We ran DFT (PBEsol) on CoPt2NiSi4 (No. 6) (at 6 GPa) and found that its computed energy band gap is 0.00 eV.

When LiInPI (No. 160) is calculated with HSE06@PBE, the computed energy band gap is 1.21 eV.

When MoO3-II (P21/m) is calculated with GW (G0W0@PBE), the computed energy band gap is 3.14 eV. Experimentally, MoO3 (α) has a band gap of 3.0 eV (approximate, reported values vary from 2.7 to 3.2 eV).

When Pt3TeSe5 (P3m1) is calculated with r2SCAN+D3(BJ), the computed energy band gap is 0.00 eV.

When Ba2HgZnO4 (P2) (+1.5% biaxial strain in the (100) plane) is calculated with DFT (PBE), the computed energy band gap is 1.58 eV.

We ran DFT (PBEsol) on B7N4P3 (No. 160) (-1.5% biaxial strain in the (0001) plane) and found that its computed energy band gap is 0.00 eV.

When Ca2TiMnO6 (No. 123) is calculated with AM05 (remark: not the ground state), the computed energy band gap is 0.00 eV.

When Ta2NbSi3C6 (No. 156) is calculated with DFT (PBE), the computed energy band gap is 0.00 eV.

We ran PBE+D3(BJ) on WTaSe3Te (P3m1) (-2.4% uniaxial strain along [11-20], other dimensions held) and found that its computed energy band gap is 0.00 eV.

When ordered Hf0.5Zr0.25Ti0.25O2 (No. 115) is calculated with GW (G0W0@PBE), the computed energy band gap is 4.04 eV.

We ran LAK on W6C5 (No. 12) and found that its computed energy band gap is 0.00 eV.

When SrPbNb2O6 (No. 121) is calculated with RPBE, the computed energy band gap is 0.00 eV.

We ran PBEsol+D3(BJ) on Rb2LiBiCl6 (P4/mmm) and found that its computed energy band gap is 1.12 eV.

When CoNi3Si8 (Cmmm) (+4.5% uniaxial strain along [010], other dimensions held) is calculated with DFT (PBE), the computed energy band gap is 0.00 eV.

We ran optB88-vdW on Au2In (No. 38) (-1.5% biaxial strain in the (001) plane) and found that its computed energy band gap is 0.00 eV.

When TaMo3S8 (No. 187) (+3% biaxial strain in the (0001) plane) is calculated with PBE+D3(BJ), the computed energy band gap is 0.00 eV.

We ran DFT (PBEsol) on FeTaO2Se2 (No. 10) (+0.75% uniaxial strain along [001]) and found that its computed energy band gap is 0.00 eV.

When CuPt-ordered InAs0.5Sb0.5 (No. 160) is calculated with hybrid DFT (HSE06), the computed energy band gap is 0.00 eV. When InAs0.5Sb0.5 (alloy, zinc blende, F-43m) is measured, the band gap is 0.11 eV (film, 5 K, magneto-infrared transmission).

We ran DFT (PBEsol) on Pb5Ge2Si5 (No. 156) (at 8 GPa) and found that its computed energy band gap is 0.00 eV.

When Sn2PF (No. 31) is calculated with rev-vdW-DF2, the computed energy band gap is 0.49 eV.

When HfSnO4 (P-4m2) is calculated with DFT (PBE), the computed energy band gap is 1.79 eV.

We ran DFT (PBE) on Hg4CI4 (I4/mmm) and found that its computed energy band gap is 0.00 eV.

We ran HSE06@PBE on ilmenite-type MgGeO3 (No. 148) and found that its computed energy band gap is 6.07 eV. Experiment gives MgGeO3 (Pbca) an optical gap of 5.68 eV (polycrystal, 295 K, diffuse reflectance).

We ran hybrid DFT (HSE06) on FeTi2S2Se2 (No. 12) and found that its computed energy band gap is 0.00 eV.